DFT results

compound; symmetry; measured; theory; volume per atom [Å³/atom]
PtGe; P6₃/mmc, #194; PtGe (Pnma): volume = 16.08 Å³/atom (diffraction); PBE; 17.6